Task: estimate the DFT-HSE06 result for CsMg$_2$NaSb$_2$ (space group P$\bar{3}$m1).
Answer: CBM effective mass 0.30 m0

Q: What does LDA (VWN) give for O$_3$W (space group P4/nmm) (-3.6% biaxial strain in the (100) plane) (remark: doubtful: the cell's symmetry or starting geometry may have kept it from a lower structure)?
A: The calculated E$_{gap}$ is 0.48 eV.
In the lab, unstrained O3W (phase not stated) shows a band gap of 2.7 eV (indirect, approximate).

Q: What does DFT (LDA) give for BaIr2B2 (space group Fddd)?
A: The cell volume per atom is 15.6 Å^3/atom.

Q: What does DD-RSH-CAM give for CuOScTe (space group P4/nmm)?
A: The calculated E$_{gap}$ is 1.36 eV.

Task: estimate the BEEF-vdW result for C$_2$NTaZr$_2$ (space group I4/mmm).
Answer: cell volume per atom 12.2 Å^3/atom

Q: What does HISS+SOC give for AlB3N3As (space group R3m)?
A: The cell volume per atom is 8.7 Å^3/atom.

Task: estimate the PET-OMAD-S (machine-learned potential) result for In$_2$NbRh$_4$Ta$_3$ (space group Amm2) (+1.6% biaxial strain in the (010) plane).
Answer: lowest zone-center optical phonon frequency (negative if imaginary) 79.26 cm-1

Task: estimate the HSE06+D3(BJ) result for Bi$_2$Cu$_2$O$_2$SSe (space group P4mm) (-1.2% uniaxial strain along [001]) (remark: without LO-TO splitting).
Answer: ω$_{max}$(Γ) 459 cm-1

Q: What does LAK give for cubic BaMoO$_3$ (-2% uniaxial strain along [111])?
A: The cell volume per atom is 13.6 Å^3/atom.

Task: estimate the AM05 result for GaAlIn2Sb4 (space group Cm).
Answer: heat of formation -0.11 eV per atom

Task: estimate the LDA+U result for Au2EuSrP2 (space group Imm2, No. 44).
Answer: total magnetic moment per atom 1.17 Bohr magnetons per atom

Q: What does DFT-HSE06 give for Cu$_2$MoNi (space group P4/mmm) (remark: doubtful: a missing or small moment may come from starting with too little spin, or none)?
A: The cell volume per atom is 12.7 Å^3/atom.

Q: What does vdW-DF-C09 give for NOP (space group Cc) (-1.5% biaxial strain in the (001) plane)?
A: The cell volume per atom is 11.6 Å^3/atom.

Q: What does DFT-r2SCAN give for CoHgMg$_2$Zn$_2$ (space group C2/m)?
A: The electronic DOS in a window of about ±0.2 eV centered on the Fermi energy is 0.473 states/eV per atom.

Task: estimate the DFT-r2SCAN result for InPtZr$_6$ (space group Pm$\bar{3}$).
Answer: electrical resistivity at 300 K 91.8 μΩ·cm

Task: estimate the HSE06+D3 result for W2S3Te (space group Pm).
Answer: cell volume per atom 19.9 Å^3/atom

Q: What does PBEsol+D3(BJ) give for BaSrTe$_2$ (space group R3m) (remark: doubtful: it includes the strain energy of another functional's geometry)?
A: The heat of formation is -1.67 eV per atom.

Q: What does r2SCAN+SOC give for CuGeLu (space group P6$_3$mc)?
A: The heat of formation is -0.72 eV per atom.

Task: estimate the DFT-PBEsol result for BaO$_2$Zn (space group P3$_1$21).
Answer: cell volume per atom 16.5 Å^3/atom
Experimentally, BaO2Zn (P3121) has a volume of 17.00 Å³/atom (diffraction).

Task: estimate the DFT-r2SCAN result for Br$_3$CsCuFr$_3$ (space group Amm2).
Answer: highest zone-center phonon frequency of the computed cell 79.14 cm-1 and energy of mixing ΔE$_{mix}$ (reference states: Fr$_4$CuBr$_3$ and Cs$_4$CuBr$_3$, both in space group Cmmm) 0.986 meV/atom

Q: What does TPSS give for Ga2Al3N5 (space group R3m) (remark: doubtful: it includes the strain energy of another functional's geometry)?
A: The heat of formation is -1.08 eV per atom.

Task: estimate the optB86b-vdW result for P$_4$SSc$_4$Zn (space group R3m).
Answer: CBM effective mass 4.28 m0

Q: What does DFT-PBEsol give for MoNb$_3$Ru$_2$ (space group Cmmm)?
A: The electronic DOS in a window of about ±0.2 eV centered on the Fermi energy is 0.756 states/eV per atom, the G$_{VRH}$ is 91.62 GPa, the Hill-averaged Young's modulus is 245.0 GPa, the VRH Poisson's ratio is 0.337, the aggregate compressional wave velocity V$_P$ is 6.054 km s⁻¹ and the polycrystalline shear wave velocity is 3.002 km s⁻¹.

Q: What does DFT-r2SCAN give for Hg$_2$Sn$_2$Sr (space group I4/mmm)?
A: The cell volume per atom is 28.5 Å^3/atom.